r2SCAN0 run on monoclinic OsSi23O48 (C2/m, No. 12) finished: E_form = -2.87 eV per atom
r²SCAN run on orthorhombic HgLi2GeO4 (Pmn2_1, No. 31) finished: r2SCAN electronic dielectric constant = 3.90
r²SCAN run on monoclinic W11TaTi8N20 (Pm, No. 6) finished: rigidity modulus = 260 GPa, tensile modulus = 629 GPa
r2SCAN+rVV10 run on tetragonal ordered Sn0.125Ge0.75Si0.125 (I-42m, No. 121) finished: magnetic moment per atom = 0.00 μ_B/atom
GGA-PBEsol run on orthorhombic SbAs3O6 (P2_12_12_1, No. 19) finished: Wulff shape flatness = 2.25, crystal elongation from the Wulff construction = 2.66, formation energy of a 5-nanometer particle = -1.206 eV per atom
r2SCAN+rVV10 run on triclinic MgSiTe3 (101) surface (P-1, No. 2) finished: electron work function = 4.82 eV
r2SCAN+rVV10 run on triclinic Ca9ZnAs6O26 (P1, No. 1) finished: rigidity modulus = 36 GPa, tensile modulus = 92 GPa
HSE run on wurtzite zinc monosulfide (P6_3mc, No. 186) finished: volume = 20.0 Å^3/atom [observed: volume = 19.81 Å³/atom (diffraction)]